Computed values

[DFT-PBEsol] rocksalt cadmium(II) selenide, As_Cd center, 1 in 16: a-axis length = 5.622 Å, avg. dopant–NN distance (6 neighbors) = 2.721 Å, relative variation of the volume per atom = -0.310 %
[r²SCAN+rVV10] 6R-tantalum(IV) selenide, Cd_Ta center (site 1 of 2), 1 in 8: a-axis length = 3.526 Å, avg. dopant–NN distance (6 neighbors) = 2.691 Å, relative variation of the volume per atom = 3.347 %
[DFT-r2SCAN] Ba3Au2In7 in R-3m: a-axis length = 6.339 Å, lattice constant c = 29.32 Å, density = 7.858 g cm⁻³, nearest-neighbor distance averaged over all atoms = 3.098 Å, shortest interatomic contact = 2.854 Å
[DFT-PBEsol] L12 Co3Ti in Pm-3m, no. 221: a-axis length = 3.528 Å; vs experiment: a = 3.612 Å (295 K)
[r²SCAN+rVV10] WCl2Br2 in Immm, no. 71: a-axis length = 6.705 Å, lattice parameter b = 7.985 Å, lattice constant c = 9.400 Å
[DFT-r2SCAN] TiGeO4 in P21/c, no. 14: a-axis length = 5.383 Å, lattice parameter b = 4.493 Å, lattice constant c = 5.357 Å, density = 5.154 g cm⁻³, nearest-neighbor distance averaged over all atoms = 1.898 Å, lattice angle β of the conventional cell = 113.4 degrees
[DFT-r2SCAN] SnGeSi4 in P3m1, no. 156: a-axis length = 4.006 Å, lattice constant c = 19.67 Å
[DFT-r2SCAN] cubic cesium cadmium trichloride, Sb_Cd center, 1 in 8: a-axis length = 5.307 Å, avg. dopant–NN distance (6 neighbors) = 2.637 Å, relative variation of the volume per atom = 2.828 %
[rVV10] As4Se3 in R-3m, P substituting for As (3-fold site), 1 in 28: a-axis length = 3.858 Å, lattice constant c = 38.99 Å, avg. dopant–NN distance (3 neighbors) = 2.475 Å, relative variation of the volume per atom = -0.399 %
[DFT-PBEsol] UOS in P4/nmm, As substituting for S, 1 in 8: a-axis length = 3.744 Å, lattice constant c = 6.650 Å, avg. dopant–NN distance (13 neighbors) = 3.042 Å, relative variation of the volume per atom = 0.625 %
[DFT-r2SCAN] CaAgBi intermetallic in Cmc21, no. 36: a-axis length = 4.850 Å, lattice parameter b = 8.401 Å, lattice constant c = 7.834 Å
[DFT-r2SCAN] AuYOSe in Cmme, no. 67: a-axis length = 5.592 Å, lattice parameter b = 5.623 Å, lattice constant c = 9.570 Å